With MACE-MPA-0 (machine-learned potential), we obtain for orthorhombic Nb2Se5 (niobium selenide) (Pbam, No. 55) a heat of formation of -0.4 eV/atom.
With r²SCAN, we obtain for hexagonal ordered Sn0.25Ge0.75 (P63mc, No. 186) a volume per atom of 26 A^3/atom.
With SevenNet-l3i5 (machine-learned potential), we obtain for Al2NP (P3m1) (+1% biaxial strain in the (0001) plane, other dimensions held) a strain-induced change in total energy of 2.160 meV per atom and a mean in-plane stress σ∥ (positive = tensile) of 2.284 GPa.
Calculations on rhombohedral SnSi11 (tin silicide) (R3, No. 146) with LDA yield a unit-cell parameter a of 6.687 Å, a unit cell dimension c of 19.16 Å, a density of 2.871 g/cm³, a mean NN distance of 2.351 Å, a min. Sn–1NN distance of 2.530 Å and a d_max from Sn to its first coordination shell of 2.531 Å.
With GGA-PBE, we obtain for LaMnSi2 (Cmcm) (+2.4% biaxial strain in the (100) plane) a d_max from Mn to its first coordination shell of 2.406 Å and an ε⊥ (normal to the (100) plane) of -1.954 %.
Calculations on rhombohedral ordered Ga0.75Al0.25N (R-3m, No. 166) (biaxially strained by +1.5% in the (0001) plane, cell otherwise fixed) with PBE+D4 yield an electron band mass of 0.25 m₀.
With GGA-PBEsol, we obtain for γ-AlH3 (uniaxial strain ε = -1% along [100]) a calculated minimum direct energy gap of 3.210 eV. Measurements on unstrained AlH3 (R-3c) find an optical gap of 3.72 eV (powder, UV-vis diffuse reflectance absorption edge).
Calculations on orthorhombic K5PS4Cl2 (Amm2, No. 38) with PET-OMAD-S (machine-learned potential) yield a volume per atom of 30 A^3/atom.